Simulation summary

| compound | symmetry | measured | method | volume [Å³ per atom] |
|---|---|---|---|---|
| ordered Cd0.5Hg0.5Se | P3m1 | - | MACE-MPA-0+D3(BJ) (machine-learned potential) | 29.3 |
| PdTe2 | Pa-3 | PdTe2 (P-3m1): volume = 23.90 Å³/atom (113 K, diffraction) | DFT (r2SCAN) | 24.7 |
| monoclinic CoGe | C2/m | - | DFT (PBE) | 13.4 |
| gamma′-AlNi3 | Pm-3m | - | MACE-MPA-0 (machine-learned potential) | 11.3 |